Calculated properties

According to r2SCAN+rVV10, orthorhombic KMnF$_3$ [Pnma, orthorhombic] (remark: not the ground state) has a maximum site-projected spin moment of 4.440 Bohr magnetons. When KMnF3 (Pnma) is measured, the ordered moment is 4.8 μB (for Mn, give or take 0.2, at 10 K, by neutron diffraction, on a powder). According to r2SCAN, a (1 0 0)-oriented surface of Mn$_2$Pd$_6$Ag [C2/m, monoclinic] (8.2 Å film) (remark: not the ground state) has an average DOS within approximately ±0.2 eV of the Fermi level of 0.611 states/eV per atom, a spin polarisation near the Fermi level of -20.71 % and a maximum site-projected spin moment of 4.398 Bohr magnetons. According to r2SCAN+rVV10, a (1 0 0)-oriented surface of Ti$_2$In$_5$ [P4/mbm, tetragonal] (9.9 Å film) has a surface energy σ of 1.41 J/m^2. According to MS-PBEl, carbon at the boron position in AlB2-type YbB$_2$ (1 in 36) (remark: doubtful: it includes the strain energy of another functional's geometry) has a ΔE$_{sub}$ of -0.17 eV.